Computed values

| crystal | space group | case | theory | result | expt. |
|---|---|---|---|---|---|
| orthorhombic Pd1 Sn4 | Ccce, no. 68 | - | PET-OMAD-S (machine-learned potential) | volume 23.5 Å³ per atom | volume 23.55 Å³/atom (diffraction) |
| orthorhombic Mo1 Si6 Ti2(001) slab | C222, no. 21 | 6.5 Å film | LDA | vacuum work function 3.92 eV | - |